DFT (r2SCAN) predicts that Ti3Fe2NiGe3 (Amm2) has a formation energy of -0.56 eV/atom.
Experimentally, YOF (R-3m) has a formation enthalpy of -1235 kJ/mol, or -4.266 eV/atom (powder, 298 K, oxide melt drop solution calorimetry). DFT (r2SCAN) gives YOF (I-4m2) a formation energy of -3.92 eV/atom.
DFT (PBE) gives BaB2O3F2 (P63cm) a formation energy of -2.93 eV/atom.
Experiment gives CuI (marshite, F-43m) a formation enthalpy of -67.8 kJ/mol, or -0.351 eV/atom (298 K). r2SCAN+rVV10 predicts that CuI (P4/nmm) has a formation energy of -0.17 eV/atom.
DFT (r2SCAN) predicts that YMo2Si2C (P4/mmm) has a formation energy of -0.47 eV/atom.
hybrid DFT (HSE06) gives La2NiCoO6 (P21/c) a formation energy of -2.42 eV/atom.
DFT (r2SCAN) predicts that Sc5As3P (Cmcm) has a formation energy of -1.39 eV/atom.
r2SCAN+rVV10 gives Yb4Bi3 (I-43d) a formation energy of -1.07 eV/atom.
DFT (r2SCAN) predicts that CsWNF4 (P4cc) has a formation energy of -2.50 eV/atom.
DFT (r2SCAN) gives CsNa5S3 (P-3m1) a formation energy of -1.23 eV/atom.
DFT (r2SCAN) gives NaMgFe2O4 (R-3m) a formation energy of -1.94 eV/atom.
DFT (PBE) predicts that Eu7O7Br4 (R3m) has a formation energy of -2.71 eV/atom.
DFT (PBE) gives Cu4Be3B3S10 (C2) a formation energy of -0.53 eV/atom.
DFT (r2SCAN) predicts that Ca3Mg2N2F4 (Immm) (nonmagnetic calculation) has a formation energy of -2.74 eV/atom.
r2SCAN+rVV10 gives K2AgTeI (R-3m) a formation energy of -1.11 eV/atom.
r2SCAN+U gives La2NiPtO6 (R-3) a formation energy of -2.45 eV/atom.